Computed values

EAM (force field) gives ZrTi7Au2Ag2 (I4mm) (+1.5% biaxial strain in the (001) plane) (remark: doubtful: it relaxed to a cell whose proportions differ from the given one's by over 8%) an atomic volume of 18.5 Å³/atom.
r2SCAN predicts that Ti2MnCoSb2 (R3m) (remark: doubtful) has an atomic volume of 18.0 Å³/atom.
r2SCAN+D3(BJ) predicts that C18H16O4S2 (No. 14) has an atomic volume of 9.9 Å³/atom. As measured, it has a volume of 10.39 Å³/atom (293 K, diffraction).
PBEsol predicts that KLiNb2Se6 (No. 146) (remark: doubtful) has a one-third of the trace of the high-frequency dielectric tensor of 11.70 and a long-wavelength refractive index n_∞ averaged over polarisation directions of 3.420.
PBEsol gives ScAgAlSn (No. 47) an enthalpy of formation of -0.43 eV atom⁻¹.
rVV10 predicts that BiOF (No. 166) has a cell length a of 4.024 Å, a c-axis length of 20.33 Å, a ρ of 8.528 g cm⁻³ and an average nearest-neighbor distance of 2.376 Å. Measurements on BiOF (E0_1 type, P4/nmm) find a density of 9.1 g/cm³.
HSEsol gives Hf3TiBi2As2 (No. 156) an electronic DOS in a window of about ±0.2 eV centered on the Fermi energy of 0.206 states/eV per atom.
PBEsol gives MnAu2Al (Pmmm) an electronic DOS in a window of about ±0.4 eV centered on the Fermi energy of 0.484 states/eV per atom, a VRH shear modulus G of 29.66 GPa, a Young's modulus (Voigt–Reuss–Hill average) of 83.17 GPa, an ω_max(Γ) of the simulation cell of 248.5 1/cm, a largest single-site spin moment (m_max) of 3.732 μB and a Hill-averaged Poisson ratio of 0.402.
PET-OMat-S (machine-learned potential) gives NiW3 (No. 225) a C11 of 234.3 GPa, a C12 of 251.2 GPa and a C44 of 138.9 GPa.
PBEsol+SOC predicts that NaTbTe2 (R-3m) has a net spin moment of 1.47 μB/atom.
PET-OMat-S (machine-learned potential) predicts that Ag4MnNiGe2S8 (Amm2) has a lowest zone-center optical phonon frequency (negative if imaginary) of 34.70 1/cm.
r2SCAN predicts that Ta2Mn2FeAl (No. 63) has an electronic DOS in a window of about ±0.4 eV centered on the Fermi energy of 0.704 states/eV per atom, a spin polarization near the Fermi level of 30.33 % and a largest single-site spin moment (m_max) of 1.758 μB.
HSE06 gives CoWAs2 (P63/mmc) (on the lattice of CoWP2) a calculated band gap of 0.00 eV.
PBEsol gives Hf6MoCo5 (No. 71) (cell parameters taken from Ti6MoCo5) a calculated band gap of 0.00 eV.
LDA gives HfZrCu2Ga2 (P-6m2) an electronic DOS in a window of about ±0.4 eV centered on the Fermi energy of 0.661 states/eV per atom.
r2SCAN+D3(BJ) predicts that GeSiC (No. 46) (under an applied pressure of 9 GPa) has an electronic DOS in a window of about ±0.2 eV centered on the Fermi energy of 0.329 states/eV per atom.
MACE-MPA-0 (machine-learned potential) predicts that Mo3Al3Co2 (Pmm2) has an enthalpy of formation of -0.08 eV atom⁻¹.
HSE06+D3 gives C13H10N4O5 (C2) (+3% biaxial strain in the (010) plane) an atomic volume of 10.2 Å³/atom. Measurements on unstrained C13H10N4O5 (C2) find a volume of 9.89 Å³/atom (120 K, diffraction).
M06-SX gives CsKNa2Cd4P4 (No. 107) (cell parameters taken from CsKNa2Mg4P4) a calculated band gap of 0.93 eV.
r2SCAN gives SnSe (No. 87) ((001) plane strained biaxially by -1.6%) an electron effective mass of 0.45 m₀.
r2SCAN predicts that Sr3Fe2O4F2 (No. 139) has a transverse elastic wave velocity in the polycrystal of 2.801 km/s and a Debye temperature from elastic wave velocities of 388.1 K.
PET-MAD-S 1.6+D3(BJ) (machine-learned potential) gives C20F18N4 (No. 2) a bulk modulus B of 9 GPa.
HSE06 predicts that β-TaNO (No. 14) (under an applied pressure of 10 GPa) has a maximum first-shell Ta–neighbour separation r_max of 2.136 Å and a volume change of -3.091 %.
PET-OMat-S (machine-learned potential) gives Lu2S2Te (No. 71) a bulk modulus B of 50 GPa.